First-principles data

Within LDA, hexagonal zirconium monosulfide [P6_3/mmc] is found to have a volume of 17 Å³ per atom. Experimentally, ZrS (P4/nmm) has a volume of 19.88 Å³/atom (diffraction).
monoclinic SSe3W2 [Cm] was studied in GFN1-xTB (tight binding), where its volume equals 18 Å³ per atom.
InF3 [Pm-3m] was studied in r2SCAN, where its volume equals 18 Å³ per atom. Experimentally, InF3 (R-3c) has a volume of 15.19 Å³/atom (diffraction).
tetragonal InKSe2 [I-42d] ((001) plane strained biaxially by -2%) was studied in PET-OMat-S (machine-learned potential), where its volume equals 35 Å³ per atom. When unstrained InKSe2 (C2/c) is measured, the volume is 31.17 Å³/atom (diffraction).